Crystal & Symmetry & Case & Method & Remark & Result & measured \\
\hline
Sb & Pm-3m & - & MS2 & doubtful & density of states N(E) averaged over approximately E$_F$ ± 0.2 eV 0.515 states/eV per atom & - \\
orthorhombic ScIn$_2$N$_3$ & Cmc2$_1$, #36 & +1% strain along the [001] axis, no transverse cell relaxation & DFT-PBEsol & - & E(ε) − E(0) 0.823 meV per atom; uniaxial stress (tension positive) 1.694 GPa & - \\
MnCrGa2 & Fm-3m & +1.5% shear strain between [110] and [001] & MACE-MPA-0 (machine-learned potential) & - & E(ε) − E(0) 0.647 meV per atom; shear component of the stress tensor 0.972 GPa & - \\
rhombohedral CaAl$_2$ZrO$_6$ & R32, #155 & - & DFT (r2SCAN) & - & electron effective mass m* 1.40 m₀ & - \\
tetragonal CsGeI$_2$Br & P4/mmm, #123 & - & DFT-PBEsol & - & lowest optical phonon frequency at Γ (imaginary shown as negative) -114.0 cm^-1 & - \\
CsBrF6 & R-3 & - & DFT-PBEsol & - & lowest optical phonon frequency at Γ (imaginary shown as negative) 54.25 cm^-1 & - \\
Sn$_2$SSe & - & two-dimensional crystal, -1.2% uniaxial strain along the shortest lattice vector & SCAN & doubtful & electron affinity 3.23 eV & - \\
cubic Ba$_2$TiSnO$_6$ & Fm$\bar{3}$m, #225 & pressure: 4 GPa & rigid-ion Morse (force field) & without LO-TO splitting & highest-frequency Γ mode without LO–TO splitting 829 cm^-1 & - \\
cubic Gd$_4$Rh$_7$Sb$_6$ & Im$\bar{3}$m, #229 & - & PBE+U & - & atomic volume 20.3 Å^3/atom & - \\
cubic Ca$_6$AuSiN$_2$ & Fm$\bar{3}$m, #225 & constrained to the Ca$_6$SiGeN$_2$ lattice & DFT (r2SCAN) & - & isotropic Poisson ratio (VRH) 0.237; longitudinal wave speed c$_L$ in a polycrystal 5.558 km/s; polycrystalline transverse sound velocity 3.264 km/s; Debye characteristic temperature from elastic data 384.7 K & - \\
orthorhombic Ga$_2$AlP$_3$ & Cmc2$_1$, #36 & under biaxial strain of +2.4% in the (100) plane & revPBE & - & electron effective mass m* 0.35 m₀ & - \\
monoclinic InGa$_2$AlO$_6$ & Cm, #8 & pressure: 9 GPa & DFT-PBE & - & largest O–ligand distance in the first coordination shell 2.310 Å; ΔV/V -9.645 % & - \\
monoclinic Lu$_2$Sn$_2$O$_7$ & C2/m, #12 & - & optB88-vdW & - & electron effective mass m* 0.39 m₀ & - \\
Fe2SbPSe6 & - & sheet & DFT-PBEsol & - & cell parameter a 6.218 Å; mean distance to the closest neighbouring atom 2.327 Å; vertical distance between the top and bottom atoms 3.338 Å; minimum distance from Sb to its nearest neighbors 2.605 Å; largest Sb–ligand distance in the first coordination shell 2.725 Å & - \\
tetragonal K$_3$CrF$_7$ & P4/mbm, #127 & nonmagnetic calculation & DFT-PBE & - & cell parameter a 7.976 Å; cell length c 5.692 Å; D$_{calc}$ 2.772 g/cm³; mean distance to the closest neighbouring atom 2.176 Å & - \\
trigonal NbMo$_3$C$_2$N$_2$ & P3m1, #156 & (0001)-plane biaxial strain: +3.6%, cell clamped out of plane & DFT-PBEsol & - & density of states N(E) averaged over approximately E$_F$ ± 0.2 eV 0.311 states/eV per atom & - \\
trigonal Hg$_3$STe$_2$ & P3m1, #156 & +1.5% strain along the [0001] axis, no transverse cell relaxation & PBE+D3 & - & E(ε) − E(0) 1.524 meV per atom; uniaxial stress (tension positive) 1.002 GPa & - \\
monoclinic SrZrNi$_4$P$_4$ & C2/m, #12 & - & DFT (r2SCAN) & doubtful: it includes the strain energy of another functional's geometry & E$_{form}$ -0.87 eV/atom & - \\
α-CsSnI$_3$ & - & - & DFT (r2SCAN) & - & atomic volume 48.7 Å^3/atom & CsSnI3 (Pnma): volume 43.59 Å³/atom (300 K, diffraction) \\
cubic Ir$_3$ZnN & Pm$\bar{3}$m, #221 & - & PET-OMat-S (machine-learned potential) & - & atomic volume 13.6 Å^3/atom & - \\
trigonal BAlSb$_2$ & P3m1, #156 & - & DFT (LDA) & - & lowest optical phonon frequency at Γ (imaginary shown as negative) 50.60 cm^-1 & - \\
tetragonal TiZrC$_2$ & P4/mmm, #123 & - & DFT-PBEsol & - & C$_{13}$ 107.8 GPa; C$_{33}$ 518.5 GPa; C$_{44}$ 161.2 GPa; isotropic Poisson ratio (VRH) 0.210; longitudinal wave speed c$_L$ in a polycrystal 8.953 km/s; polycrystalline transverse sound velocity 5.422 km/s & - \\
tetragonal RuCo$_2$PtSi$_8$ & P4/mmm, #123 & - & DFT (LDA) & - & theoretical band gap 0.00 eV & - \\
monoclinic In$_6$Se$_7$ & P2$_1$/m, #11 & uniaxially strained by +2% along [100] & DFT-PBEsol & - & E(ε) − E(0) 1.596 meV per atom; uniaxial stress (tension positive) 1.007 GPa & - \\